Simulation summary

When GaHf₁₁N₁₂ (gallium hafnium nitride) (#38) is calculated with DFT-r2SCAN, the average volume per atom is 13.0 A^3/atom. When LaInF₆ (lanthanum indium fluoride) (#11) is calculated with DFT-r2SCAN, the average volume per atom is 14.7 A^3/atom. We ran DFT-r2SCAN on LaCo₂Ga₈ intermetallic (#55) and found that its average volume per atom is 16.2 A^3/atom. Experimentally, MgOs3B4 (Cmcm) has a volume of 10.53 Å³/atom (diffraction). When MgOs₃B₄ (magnesium osmium boride) (#63) is calculated with DFT-r2SCAN, the average volume per atom is 10.5 A^3/atom. We ran DFT-HSE06 on NaLi₃Se₂ (sodium lithium selenide) (#115) and found that its average volume per atom is 20.0 A^3/atom. We ran DFT-r2SCAN on YbRhGe (ytterbium rhodium germanide) (#62) and found that its average volume per atom is 18.4 A^3/atom. We ran r2SCAN+rVV10 on AgAuO₂ (silver gold oxide) (#12) and found that its average volume per atom is 14.0 A^3/atom. When Na₂Sn₂O₃ (sodium tin oxide) (#26) is calculated with DFT-r2SCAN, the average volume per atom is 17.8 A^3/atom.